crystal	symmetry	case	theory	remark	result	experiment
Al3PSb2	P3m1	on the lattice of Al3AsSb2	PET-OMat-S (machine-learned potential)	-	bulk modulus K 47 GPa	-
WSeTe	P6₃mc	-	TASK	-	directional harmonic mean hole mass ⟨1/m_h*⟩⁻¹ 0.812 m_0	-
Sb4Se3Te3	-	sheet, +3% biaxial strain in its plane	PBE+D3(BJ)	-	electron band mass 0.10 m_0	-
SnSiO₄	C2	-	HSE06@PBE	-	calculated band-gap energy 4.66 eV	-
Mo₂STe₃	Imm2	(010) plane strained biaxially by +0.5%	optB88-vdW	doubtful	directional harmonic mean hole mass ⟨1/m_h*⟩⁻¹ 0.982 m_0	-
Mn2CoAgSb2	R3m	-	PBE	-	total magnetic moment per atom 1.34 Bohr magnetons per atom	-
W₄SSe₇	P3m1	uniaxial strain ∥ [11̄00]: +3.6%	PBE+D3(BJ)	-	E(ε) − E(0) 14.30 meV atom⁻¹; stress along the uniaxial loading direction (positive for tension) 6.400 GPa	-
ZrCl₄	P2/c	uniaxial strain ∥ [100]: -2%	PBE+D3(BJ)	doubtful	electron band mass 3.22 m_0	-
TiHfY₂O₇	Cm	(100) plane strained biaxially by -0.5%	PBEsol	doubtful: the k-points may have missed a band edge, or a crossing of bands	electron band mass 3.62 m_0	-
Al₄In₃P₃As₄	R3m	-	PBEsol	-	calculated band-gap energy 0.80 eV	-
SnSi₅	Imm2	(001) plane strained biaxially by -2%	PBEsol	-	maximum distance from Sn to its first-shell neighbors 2.571 Å; ε_zz (z normal to the (001) plane) 1.649 %	-
rhodochrosite (MnCO3)	R-3c	spins ferromagnetic	PBEsol+U	-	maximum spin magnetic moment on a single atom 4.675 μB	MnCO3 (calcite, R-3c): ordered moment 5 μB (for Mn)
SnSi3C4	P3m1	+3% biaxial strain in the (0001) plane	PBE0	-	calculated band-gap energy 2.94 eV	-
AlCu₂Ag₂	R3m	+3.6% uniaxial deformation along [0001], cell otherwise fixed	PBEsol	-	E(ε) − E(0) 9.500 meV atom⁻¹	-
CdTi	Pm3̄m	-	r2SCAN	-	volume per atom 18.5 Å³ per atom	CdTi (P4/nmm): volume 18.88 Å³/atom (diffraction)
cuprite Cu₂O	-	-	GW (G0W0 from PBE)	-	calculated E_g (direct) 1.005 eV	band gap 2.1 eV (direct)